Calculated properties

| Compound | Symmetry | Case | Functional | Remark | Result | experiment |
|---|---|---|---|---|---|---|
| cubic V6NiSi | #200 | - | DFT-PBEsol | - | volume 12.4 Å³ per atom | - |
| tetragonal rubidium lead trichloride | #140 | - | SG4 | - | computed band gap 2.25 eV | - |
| trigonal K3ClBr2 | #164 | - | MACE-MPA-0+D3(BJ) (machine-learned potential) | - | G_VRH 8.77 GPa; Young's modulus (Voigt–Reuss–Hill average) 22.43 GPa; elastic modulus C11 28.07 GPa; elastic modulus C12 9.82 GPa; elastic modulus C13 12.99 GPa; elastic modulus C33 23.97 GPa | - |
| FeNiSi | P63/mmc | - | DFT-HSE06 | doubtful | ΔH_f -0.35 eV per atom | - |
| La2PtNi3 | R-3m | on the lattice of Ca2PtNi3 | WC | - | DOS within ~0.2 eV of E_F 0.569 states/eV per atom | - |
| hexagonal Pb3Si3N8 | #174 | at the lattice parameters of Ge3Si3N8 | DFT-r2SCAN | - | elastic modulus C11 368.6 GPa; elastic modulus C12 211.4 GPa; elastic modulus C13 143.1 GPa; elastic modulus C33 484.1 GPa; elastic modulus C44 -7.47 GPa | - |
| Ti4PdCu | P4/mmm | - | AM05 | - | DOS within ~0.2 eV of E_F 0.572 states/eV per atom | - |
| tetragonal LaCuF4 | #123 | - | DFT-r2SCAN | - | computed minimum direct band gap 1.117 eV | - |
| tetragonal AgZn5 | #123 | - | PET-OMAD-S (machine-learned potential) | without LO-TO splitting | highest-frequency Γ mode without LO–TO splitting 197 cm⁻¹ | - |
| orthorhombic TaCo2B4 | #71 | - | WC | - | DOS within ~0.2 eV of E_F 0.272 states/eV per atom | - |
| C2N2Te3 | Pnma | +1.2% biaxial strain in the (100) plane | rVV10 | - | computed band gap 1.29 eV | - |
| tetragonal Fr2PtF5 | #123 | - | PET-MAD-S 1.6 (machine-learned potential) | - | volume 22.5 Å³ per atom | - |
| C34H26 | P-1 | at 1.5 GPa | r2SCAN+D3(BJ) | - | minimum optical phonon frequency ω_min at the Γ point (imaginary modes negative) 73.04 cm⁻¹ | - |
| La2SiO5 | C2/c | -3% biaxial strain in the (001) plane | DFT-r2SCAN | - | volume 15.5 Å³ per atom | - |
| Ga2SeS | - | sheet | DFT-PBEsol | doubtful | m_e* 0.19 m_e | - |
| monoclinic Ge2SnCl7F | #8 | - | r2SCAN+rVV10 | - | computed minimum direct band gap 2.159 eV | - |
| scheelite-type lutetium orthovanadate | #88 | [110] axis strained by +3%, remaining dimensions unchanged | DFT-PBEsol | - | onset energy of strong light absorption (abs. coeff. 10/μm) 3.032 eV; 589 nm reflectivity 19.39 %; refractive index at 589 nm 2.574; optical constant k at λ = 589 nm 0.000; refractive index at 193 nm 2.127; optical constant k at λ = 193 nm 1.090 | - |
| rhombohedral TlIn4I5 | #166 | - | DFT-PBEsol | - | volume 39.7 Å³ per atom | - |
| B-tantalum pentoxide | - | - | DFT-r2SCAN | - | volume 12.0 Å³ per atom | Ta2O5 (Pmmm): volume 12.73 Å³/atom (diffraction) |
| C4H5N3O2 | P1 | +2% uniaxial strain along [010], other dimensions held | HSE06+D3 | - | computed minimum direct band gap 3.408 eV; hole effective mass m_h* harmonically averaged over directions 1.687 m_e; energy relative to the unstrained structure 0.012 meV/atom; uniaxial tensile stress (negative in compression) 0.556 GPa | - |
| monoclinic BaSrPb2Se4 | #10 | - | DFT-HSE06 | - | ΔH_f -1.42 eV per atom | - |
| Zn3In2Se6 | R3 | - | MACE-MPA-0 (machine-learned potential) | - | volume 26.8 Å³ per atom | - |
| rhombohedral Ga4AlN2As3 | #160 | -1% axial strain in the [1-100] direction | DFT-r2SCAN | - | DOS within ~0.2 eV of E_F 0.060 states/eV per atom; energy relative to the unstrained structure 0.578 meV/atom; uniaxial tensile stress (negative in compression) -1.117 GPa | - |
| monoclinic Sr3CuPtO6 | #15 | - | DFT-HSE06 | - | computed band gap 2.96 eV | - |